Computed values

Crystal; Symmetry; System; Theory; Remark; Result; experiment
LaPtSc; I4/mmm; -; r²SCAN; -; volume 24.7 Å³/atom; -
Cu2MnNi2; I4/mmm; -; GGA-PBEsol; -; formation energy -0.03 eV/atom; -
NbPtGe; Pnma; -; r²SCAN; -; volume 16.0 Å³/atom; -
SnSe:Na (N_Na = 10^18.35 cm⁻³, T_growth = 300 °C, anion share = 0.9); -; -; VASP (PBEsol with hybrid band edges); an upper limit; log10 of the compensating charge per cm³ 12; -
LaMn2O6; P-31m; -; r2SCAN+U; -; magnetic moment 0.56 μB/atom; -
GaN: the GaN(10−10) surface with 2 O and 1 H added, and 1 N removed, structure d42036; -; -; our DFT code (PBEsol); -; energy from the start -0.34 eV; -
CeZrSb; P4/nmm; -; r2SCAN+rVV10; -; "largest atomic moment 1.24 μB; size of the spin polarisation at Fermi level 0.0 %"; -
LiZn(CO3)(OH); Pmn2_1; -; r2SCAN (on a learned potential's structures, which DFT didn't relax again where its forces were small, with any size correction from that potential's own relaxations); -; migration barrier for Li by vacancies 0.23 eV; -
AlO8ReW; P3m1; -; r²SCAN; -; volume 14.8 Å³/atom; -
B5BeHfTa2; C2; -; r²SCAN; -; formation energy -0.83 eV/atom; -
PbFCl-type BrCaF; -; -; r²SCAN; -; electronic permittivity by r2SCAN 3.00; -
BaBe3O4(10-11) surface; P-62c; -; r2SCAN+rVV10; -; surface energy 1.40 J/m2; -
Cu2La; P6/mmm; -; r²SCAN; -; magnetic moment 0.00 μB/atom; -
rock salt CTa(1 0 0) surface; Fm-3m; -; r2SCAN+rVV10; -; surface energy 2.02 J/m2; CTa (phase not stated): mean surface energy 1.29 J/m² (1373 K)
IrPtSi; Pnma; (011) surface; r²SCAN; -; work function 5.06 eV; -
NaCl-type TeY; -; compare: structure; GGA-PBEsol; -; "volume in PBEsol 28.09 Å³ per atom; formation energy in PBEsol -1.378 eV per atom"; volume 28.30 Å³/atom (diffraction)
fluorite NpO2; -; -; HSE; -; magnetic moment 1.00 μB/atom; -
CuPt2Zn; P4/mmm; -; r²SCAN; -; magnetic moment 0.00 μB/atom; -
SnO, doped with 10^17.5 cm⁻³ Tl, grown at 450 °C with anion share 1; -; -; HSE (33% exact exchange) defect energies in mass action; in holes, at the solubility limit; log10 of the doping limit per cm³ 18.53; -
HNb2Se4; P-6m2; -; r²SCAN; -; "largest atomic moment 0.56 μB; magnetisation 0.08 T; size of the spin polarisation at Fermi level 58 %; lead of parallel spins over the best other order 0.0 meV per magnetic atom"; -
SiC (polytype 4H, dopant Al, dopant concentration 10^17.1/cm³, growth temp. 1300 °C, anion share 0.8); -; -; our DFT code (r2SCAN); an upper limit; log10 of the compensating charge per cm³ 12; -
SmRuGe; P4/nmm; -; GGA-PBEsol; 4f moments left out; magnetic moment 0.00 μB/atom; -
K2Pd3Ge; R-3m; -; r²SCAN; -; volume 19.8 Å³/atom; -
Ge3In2O18Te3; P321; -; HSE; -; magnetic moment 0.00 μB/atom; -
I2PY2; P-3m1; -; vdW-DF3-opt2; -; formation energy -1.61 eV/atom; -
fluorite-type PtSn2; -; -; r2SCAN+rVV10; -; volume 22.4 Å³/atom; volume 22.19 Å³/atom (diffraction)
O4SZn; Cmcm; -; r2SCAN+rVV10; -; magnetic moment 0.00 μB/atom; -
RbNa5Be8O11; P-1; -; r²SCAN; -; magnetic moment 0.00 μB/atom; -
CsNO2; P2_1/c; -; HSE; -; calculated least direct gap 4.23 eV; -
Cu4S4Ti; I-42m; -; HSE06+D3; -; "calculated least direct gap 2.81 eV; density 4.75 g/cm³; energy above competing phases -34 meV/atom"; -
DyO4V; I4_1/amd; -; GGA-PBEsol; 4f moments left out; magnetic moment 0.00 μB/atom; -
BN: monolayer hexagonal BN with 2 B removed, structure 9525e9; -; -; our DFT code (PBEsol); -; energy from the start -1.69 eV; -